Computed values

| Formula | Symmetry | System | Theory | Result | lab value |
|---|---|---|---|---|---|
| LiO | C2/m | -1.2% uniaxial strain along [010] | PBE0-1/3 | computed min. direct gap 6.834 eV | unstrained LiO (P63/mmc): optical gap = 3.0 eV (powder, 295 K, UV/Vis diffuse reflectance) |
| Li₂AlF₅ (lithium aluminum fluoride) | #123 | - | DFT (LDA) | computed min. direct gap 5.978 eV | - |
| BaPbTe₂ (barium lead telluride) | #166 | constrained to the BaCaTe₂ lattice | DFT-HSE06 | computed min. direct gap 2.238 eV | - |
| Br₆GeK₂Sn | #146 | - | DFT-HSE06 | computed min. direct gap 1.555 eV | - |
| RbCsI2O6 | Pm | - | PBE0 | computed min. direct gap 5.067 eV | - |
| Al₃AsP₂ | #119 | +3% biaxial strain in (001), no Poisson relaxation | DFT-HSE06 | computed min. direct gap 2.616 eV | - |
| AlBrFI | #160 | - | HSE06+D3 | computed min. direct gap 2.118 eV | - |
| LaAgO2 | P63/mmc | - | DFT-r2SCAN | computed min. direct gap 3.385 eV | - |
| MgZnCd₂Te₄ (magnesium zinc cadmium telluride) | #8 | ε_biax = -3% in the (010) plane | DD-r²SCANH | computed min. direct gap 2.233 eV | - |
| molybdenum dichloride dioxide | #9 | - | DFT-r2SCAN | computed min. direct gap 2.442 eV | - |
| ScIn₂GaN₄ (scandium indium gallium nitride) | #12 | ε_biax = -1.5% in the (010) plane | DD-RSH-CAM | computed min. direct gap 2.504 eV | - |
| AlAs₂Ga₃P₂ | #160 | ε_biax = +3% in the (11-20) plane | DD-r²SCANH | computed min. direct gap 1.571 eV | - |
| ZnY4Se7 | Cm | - | DFT-HSE06 | computed min. direct gap 1.895 eV | - |
| ordered AlAs₀.₈Sb₀.₂ | #82 | -0.8% [001] uniaxial strain | DD-RSH-CAM | computed min. direct gap 2.434 eV | - |
| InS₆Sb₂Sc | #160 | ε_biax = -1.5% in the (0001) plane | DFT-HSE06 | computed min. direct gap 1.268 eV | - |
| Al₂Ge₄O₁₁ | #2 | - | LDA+U | computed min. direct gap 1.820 eV | - |
| antifluorite dicalcium silicide | - | uniaxial ε_[001] = +4.5%, ε⊥ = 0 | M05 | computed min. direct gap 1.638 eV | unstrained Ca2Si (Pnma): band gap = 0.9 eV (298 K) |
| Mg₂CdZn₂Se₅ (magnesium cadmium zinc selenide) | #160 | ε_biax = +1% in the (0001) plane | DFT-HSE06 | computed min. direct gap 2.191 eV | - |
| Ca4PNBr2 | P2/m | - | HISS | computed min. direct gap 2.510 eV | - |
| AsSO3F | P21/m | - | DFT-HSE06 | computed min. direct gap 5.722 eV; hole eff. mass (directional harmonic avg.) 1.734 mₑ | - |
| Ba₂CaO₆Se | #225 | - | DFT-HSE06 | computed min. direct gap 4.436 eV | - |
| MgZn4S2Se3 | R3m | - | DD-r²SCANH | computed min. direct gap 3.178 eV | - |
| ordered Ge₀.₇₅Si₀.₂₅ | #187 | - | DFT-HSE06 | computed min. direct gap 0.973 eV | - |
| ordered Ba₀.₇₅Ca₀.₂₅O | #65 | - | B3LYP | computed min. direct gap 3.605 eV | - |
| AgCuHgGeS4 | I-4 | - | DFT-r2SCAN | computed min. direct gap 0.275 eV | - |
| chalcopyrite Sb₂SiZn | - | - | DFT-r2SCAN | computed min. direct gap 0.948 eV | - |
| alpha-silicon nitride | - | - | CAM-B3LYP | computed min. direct gap 9.571 eV | optical gap = 5.6 eV (powder, diffuse reflectance edge) |
| β-gallium selenide | #194 | - | CAM-B3LYP | computed min. direct gap 4.361 eV | smallest direct gap = 1.97 eV (powder, diffuse reflectance) |
| BaFS₂Y | #123 | - | DFT-r2SCAN | computed min. direct gap 2.674 eV | - |
| CaClO₆Tl | #149 | - | RS-DDH+SOC | computed min. direct gap 3.366 eV | - |
| GaIn₂AlN₄ (gallium indium aluminum nitride) | #65 | - | DFT-PBEsol | computed min. direct gap 0.699 eV | - |
| Ag₂AlAsS₄ | #1 | - | DFT-PBEsol | computed min. direct gap 1.298 eV | - |